Simulation summary

Compound & Space group & System & Theory & Remark & Result & measured \\
\hline
In3GaS4 & Pm & on the lattice of In3GaSe4 & HSE06@PBE & - & computed direct gap Eg,dir 1.205 eV & - \\
ZnK2SiSe4 & No. 82 & lattice fixed to that of K2CdSiSe4 & PBE & - & mean nearest-neighbour distance 2.643 Å; average Zn-site bond length (4 nearest neighbors) 2.537 Å & - \\
calcium titanium chloride (CaTiCl5) & No. 15 & +1.5% uniaxial strain parallel to [001] & PBEsol & - & maximum first-shell Ti–neighbour separation r_max 2.439 Å; average strain perpendicular to the loading direction -0.390 % & - \\
barium rhodium vanadium oxide (Ba3RhVO7) & No. 107 & - & r2SCAN & - & DOS near EF (about ±0.4 eV) 0.310 states/eV per atom; spin polarization near the Fermi level -15.72 %; largest local magnetic moment (spin contribution) 0.223 μ_B & - \\
Si2GeO6 & No. 21 & +2.4% uniaxial strain parallel to [100] & PBE+D3 & - & mean atomic volume 14.9 Å3/atom & - \\
Cd6S3Se2Te & Cm & -1.5% uniaxial strain along [001] & PET-OMat-S (machine-learned potential) & - & strain energy 0.797 meV per atom; σ_uniaxial (tensile > 0) -0.578 GPa & - \\
HgCd5S5Se & No. 156 & - & PBEsol & - & formation energy -0.53 eV per atom & - \\
Cu2WS2Se2 & - & sheet, +0.8% biaxial strain in its plane & HSEsol & doubtful: the step to a band edge, which was taken from another method's bands, may not hold here & IP 6.34 eV & - \\
SnSi7 & Amm2 & - & HSE06 & - & computed direct gap Eg,dir 0.877 eV & - \\
H-lanthanum borate & No. 11 & -2% uniaxial strain parallel to [001] & HSE06 & - & computed direct gap Eg,dir 6.478 eV & - \\
body-centered cubic platinum & - & - & MEAM (force field) & - & ΔE vs. HCP 253.5 meV per atom & - \\
TaSbO5 & No. 26 & - & r2SCANh & - & computed direct gap Eg,dir 2.108 eV & - \\
TiZrSn2O4S2 & No. 107 & - & LDA & without LO-TO splitting & highest Γ-point phonon frequency 723 cm-1 & - \\
HfSi2N4 & No. 11 & - & PET-OMAD-S (machine-learned potential) & - & mean atomic volume 12.2 Å3/atom & - \\
W2GeSi3 & No. 38 & under biaxial strain of -3% in the (100) plane & PBE & doubtful & DOS near EF (about ±0.2 eV) 0.097 states/eV per atom & - \\
titanium vanadium oxide (TiVO4) & No. 119 & under biaxial strain of -3% in the (110) plane, other dimensions fixed & PBE & - & DOS near EF (about ±0.2 eV) 0.486 states/eV per atom; spin polarization near the Fermi level 89.50 %; largest local magnetic moment (spin contribution) 0.917 μ_B; mean biaxial stress (tension positive) -12.27 GPa & - \\
intermetallic Mn2ZnAl & No. 123 & - & PBE & - & DOS near EF (about ±0.2 eV) 0.691 states/eV per atom; mean magnitude of the group velocity on the Fermi surface 3.746 10⁵ m/s; spin polarization near the Fermi level -47.68 %; largest local magnetic moment (spin contribution) 2.536 μ_B & - \\
Sr2La2V4O11 & P1 & - & PBE+U & - & total magnetic moment per atom 0.00 μB per atom & - \\
CsCl-type CsBr & Pm-3m & at 3 GPa & r2SCAN & - & electron effective mass m* 0.49 mₑ & - \\
hafnium tantalum niobium carbide (HfTa2NbC4) & No. 10 & sheared by +1.5% between the [010] and [001] axes & r2SCAN & doubtful: a label or description may not fit the structure that was computed & DOS near EF (about ±0.2 eV) 0.303 states/eV per atom; strain energy 1.781 meV per atom; σ_shear 3.307 GPa & - \\
lead chromium oxide (PbCrO3) & No. 221 & - & PBEsol & not the ground state & DOS near EF (about ±0.2 eV) 0.602 states/eV per atom; spin polarization near the Fermi level 99.88 %; largest local magnetic moment (spin contribution) 1.839 μ_B & ordered moment 2.2 μB (cubic perovskite, powder, for Cr, neutron diffraction) \\
MgPb4S3Se2 & Cm & +3% shear strain between [001] and [010] & r2SCAN & - & electron effective mass m* 0.23 mₑ & - \\
Al6PAs5 & No. 6 & - & PET-OMat-S (machine-learned potential) & - & lowest ω_opt(Γ) (< 0 if imaginary) 65.45 cm-1 & - \\
cubic rubidium lead iodide & No. 221 & - & MACE-MPA-0+D3(BJ) (machine-learned potential) & - & mean atomic volume 50.0 Å3/atom & - \\